Within PET-OMat-S (machine-learned potential), orthorhombic Pd2Ag3Cu2Ga (space group No. 47) (remark: without LO-TO splitting) is found to have a top optical phonon of 197 cm⁻¹.
rhombohedral GaAlO3 (space group No. 148) was studied in HSE06@PBE, where its computed smallest direct gap equals 5.956 eV. When GaAlO3 (alloy, R-3c) is measured, the band gap is 6.45 eV (film, XPS energy-loss onset).
Within r2SCAN, rock-salt ScN is found to have a Poisson's ratio (Hill average) of 0.189, a longitudinal speed of sound in a polycrystal of 10.12 km/s, a transverse speed of sound in a polycrystal of 6.267 km/s and an elastic Debye temperature of 912.6 K. Experiment gives ScN (Fm-3m) a Debye temperature of 721 K.
Within PBEsol, tetragonal Ba2TiPbO6 (space group No. 87) (fixed Ba2ZrPbO6 cell) (remark: doubtful) is found to have a static permittivity of 198.8.
LuTaO4 (space group P2/c) was studied in PBE, where its energy of formation equals -3.29 eV per atom.
Within PBEsol, rhombohedral InAlS3 (space group No. 161) is found to have a volume of 19.2 Å³ per atom.
CuAu-ordered InGaSb2 ((001) in-plane biaxial strain of -1%) was studied in PBE+D3(BJ) (remark: without LO-TO splitting), where its top optical phonon equals 206 cm⁻¹.
ZrTiN2I2 (space group Pmm2) was studied in PET-OMAD-S+D3(BJ) (machine-learned potential), where its energy of formation equals -1.55 eV per atom.